Computed values

Compound & Space group & Case & Theory & Remark & Result & measured \\
\hline
CoNiSi2 & No. 4 & - & vdW-DF2 & - & N(E) within ~0.2 eV of E_F 0.403 states/eV per atom & - \\
Zr3MoAl2N2 & No. 156 & - & hybrid DFT (HSE06) & - & N(E) within ~0.2 eV of E_F 0.295 states/eV per atom & - \\
NbPtSi(001) slab & No. 62 & 14.7 Å thick & DFT (LDA) & - & N(E) within ~0.2 eV of E_F 0.678 states/eV per atom & - \\
LaRh2CoGa4(11-20) slab & No. 166 & 10.4 Å thick & HISS & - & N(E) within ~0.2 eV of E_F 0.412 states/eV per atom & - \\
Cs2TaBr2I4(110) slab & No. 12 & 19.3 Å thick & vdW-DF2 & - & N(E) within ~0.2 eV of E_F 1.036 states/eV per atom & - \\
NbNiB2(001) slab & No. 62 & 8.1 Å thick & r²SCAN+rVV10 & - & N(E) within ~0.2 eV of E_F 0.569 states/eV per atom & - \\
Mg4LaIr2(100) slab & No. 136 & 12.6 Å thick & DFT (r2SCAN) & - & N(E) within ~0.2 eV of E_F 0.458 states/eV per atom & - \\
Pt2In3 & - & (0001)-cut slab, ≈11-Å-thick layer & WC & - & N(E) within ~0.2 eV of E_F 0.337 states/eV per atom & - \\
TmMn2Ge2 & I4/mmm & - & PBEsol+SOC & - & N(E) within ~0.2 eV of E_F 2.276 states/eV per atom; highest spin moment of any atom 2.086 μB; maximum absolute local orbital moment 2.280 μB & ordered moment 6.63 μB (polycrystal, for Tm, 2 K, neutron powder diffraction) \\
TiV2C2(11-20) slab & No. 166 & 10.3 Å thick & DFT (r2SCAN) & - & N(E) within ~0.2 eV of E_F 0.560 states/eV per atom & - \\
Sr4IrAu & No. 123 & - & r²SCAN+SOC & - & N(E) within ~0.2 eV of E_F 0.147 states/eV per atom & - \\
NbMn2 & P63/mmc & (10-10) surface, 12.4 Å film & DFT (PBEsol) & - & N(E) within ~0.2 eV of E_F 1.494 states/eV per atom & - \\
Ni6ZnGa8(10-11) slab & No. 148 & 11.1 Å thick & r²SCAN+rVV10 & - & N(E) within ~0.2 eV of E_F 0.411 states/eV per atom & - \\
Ir2ZnAl(110) slab & No. 225 & 6.3 Å thick & WC & doubtful & N(E) within ~0.2 eV of E_F 0.716 states/eV per atom & - \\
V2WSi2 & - & (100) film, about 10 Å thick (on the ordered crystal's own axes), with Mo for the outermost V & DFT (r2SCAN) & - & N(E) within ~0.2 eV of E_F 0.585 states/eV per atom & - \\
V2Mn3CoSi2(11-20) slab & No. 160 & 5.9 Å thick & DFT (PBEsol) & doubtful & N(E) within ~0.2 eV of E_F 0.786 states/eV per atom; near-E_F spin polarization -23.51 %; highest spin moment of any atom 1.714 μB & - \\
Sc3HfSn2C2(11-20) slab & No. 156 & 5.0 Å thick & hybrid DFT (HSE06) & - & N(E) within ~0.2 eV of E_F 0.280 states/eV per atom & - \\
Rh2Ge & - & (100) film, about 11 Å thick & HSEsol & - & N(E) within ~0.2 eV of E_F 0.490 states/eV per atom & - \\
WIr & - & (110)-cut slab, approximately 8 Å thick, with Rh on the outermost Ir sites & hybrid DFT (HSE06) & - & N(E) within ~0.2 eV of E_F 0.551 states/eV per atom & - \\
MgCu3Zn2 & P63/mmc & (10-10) surface, 10.8 Å film & r²SCAN+D4 & - & N(E) within ~0.2 eV of E_F 0.347 states/eV per atom & - \\
NbRh(010) slab & No. 11 & 9.1 Å thick & DFT (r2SCAN) & - & N(E) within ~0.2 eV of E_F 1.027 states/eV per atom & - \\
NiCu & Pnma & (100) surface, 10.5 Å film & DFT (r2SCAN) & - & N(E) within ~0.2 eV of E_F 0.713 states/eV per atom; highest spin moment of any atom 0.912 μB & - \\
NiAuAgIn2(11-20) slab & No. 156 & 8.8 Å thick & optB86b-vdW & doubtful & N(E) within ~0.2 eV of E_F 0.528 states/eV per atom & - \\
Sc3Ag2Ga4 & No. 12 & - & DFT (r2SCAN) & - & N(E) within ~0.2 eV of E_F 0.536 states/eV per atom & - \\